Q: What does GGA-PBEsol give for tetragonal Rb2InBr5 [P4/mmm]?
A: The volume is 38.0 Å³ per atom.

Task: estimate the r²SCAN result for trigonal CsTlSnF6 [P312].
Answer: volume 23.4 Å³ per atom

Q: What does r²SCAN give for cubic Hf3TiRh4As4 [P-43m]?
A: The volume is 18.0 Å³ per atom.

Task: estimate the GGA-PBEsol result for monoclinic Pd5Sn [C2/m].
Answer: volume 15.3 Å³ per atom

Q: What does optB86b-vdW give for Hf2Nb2In [I4/mmm]?
A: The volume is 20.1 Å³ per atom.

Q: What does r²SCAN+D3(BJ)-ATM give for orthorhombic InGa3PSb2As [Pmm2]?
A: The volume is 26.1 Å³ per atom.

Task: estimate the GGA-PBEsol result for orthorhombic K3RbI4 [Cmmm].
Answer: volume 44.4 Å³ per atom

Q: What does revTPSS give for tetragonal Hf4AgGa [I422]?
A: The volume is 19.5 Å³ per atom.

Q: What does HISS+SOC give for hexagonal HfCuP [P-6m2]?
A: The volume is 14.7 Å³ per atom.

Task: estimate the SOGGA11-X result for trigonal Na4SeS3 [P3m1].
Answer: volume 23.4 Å³ per atom

Q: What does GGA-PBEsol give for rocksaline MgMoN2 (+2% uniaxial strain along [0001])?
A: The volume is 9.7 Å³ per atom.
In the lab, unstrained MgMoN2 (P63/mmc) shows a volume of 9.68 Å³/atom (298 K, diffraction).

Task: estimate the r²SCAN result for Sr2LuPO6 [Fm-3m] (started as Fm-3m).
Answer: volume 11.7 Å³ per atom

Task: estimate the MACE-MPA-0 (machine-learned potential) result for antiperovskite La3InO [Pm-3m] (at 1 GPa).
Answer: volume 25.6 Å³ per atom

Q: What does GGA-PBEsol give for monoclinic In2B2As3Sb [Cm]?
A: The volume is 20.9 Å³ per atom.

Task: estimate the GGA-PBEsol result for LaScNi2 [Amm2].
Answer: volume 18.7 Å³ per atom

Task: estimate the HSE result for VPd3 [Pm-3m] (remark: doubtful).
Answer: volume 15.0 Å³ per atom
As measured, VPd3 (I4/mmm) has a volume of 14.34 Å³/atom (diffraction).

Task: estimate the r²SCAN result for hexagonal La2Ni2GeP [P-6m2].
Answer: volume 20.2 Å³ per atom

Q: What does rev-vdW-DF2 give for Y3C [Immm]?
A: The volume is 25.0 Å³ per atom.

Q: What does r²SCAN give for trigonal In3Ga2AlN6 [P3m1]?
A: The volume is 13.3 Å³ per atom.

Task: estimate the SevenNet-0 (machine-learned potential) result for trigonal lithium hexafluorosilicate [P-31m].
Answer: volume 9.4 Å³ per atom

Task: estimate the HISS result for monoclinic Hg6SSe2Te3 [Pm].
Answer: volume 31.0 Å³ per atom

Q: What does r²SCAN give for alpha-tantalum (+2.4% uniaxial strain along [111])?
A: The volume is 18.2 Å³ per atom.
When unstrained Ta (Im-3m) is measured, the volume is 18.06 Å³/atom (diffraction).

Task: estimate the PET-OMat-S (machine-learned potential) result for HfW2Si2C5 [R3m].
Answer: volume 12.6 Å³ per atom

Q: What does GGA-PBEsol give for monoclinic RbK3Zn2As2H2 [Pm] (-2.4% uniaxial strain along [001])?
A: The volume is 25.4 Å³ per atom.

Q: What does LDA give for Cu3SnTe4 [I-42m]?
A: The volume is 26.6 Å³ per atom.

Task: estimate the mBEEF result for trigonal SrZnCdF6 [P312] (+2% biaxial strain in the (0001) plane).
Answer: volume 15.8 Å³ per atom

Q: What does GGA-PBEsol give for tetragonal Al3PTe2 [I4/mmm]?
A: The volume is 21.9 Å³ per atom.

Task: estimate the rVV10 result for ZrAuBr6 [P-1].
Answer: volume 29.9 Å³ per atom

Task: estimate the HSE result for Y3CuZn2Al3 [P-62m].
Answer: volume 20.0 Å³ per atom

Task: estimate the r²SCAN result for α-cadmium diphosphide.
Answer: volume 23.4 Å³ per atom
As measured, CdP2 (Pna21) has a volume of 23.07 Å³/atom (diffraction).

Q: What does PET-OMat-S (machine-learned potential) give for rhombohedral NaPt2Se3 [R-3m]?
A: The volume is 23.8 Å³ per atom.

Task: estimate the GGA-PBEsol result for orthorhombic Sc2CuGa3 [Pmm2].
Answer: volume 16.6 Å³ per atom